DFT results

rhombohedral bismuth iron oxide, +2.25% biaxial strain in (0001), no Poisson relaxation by PBEsol → orientationally averaged effective hole mass (harmonic average) 3.715 mₑ, largest atomic spin magnetic moment 3.662 μB, strain-induced change in total energy 12.18 meV per atom, average in-plane stress (tensile positive) 7.205 GPa; vs experiment: BiFeO3 (R3c): ordered moment = 3.9 μB (for Fe, give or take 0.2, including the spin that spreads onto neighbouring oxygen, at 5 K, by inelastic neutron scattering, on a single crystal)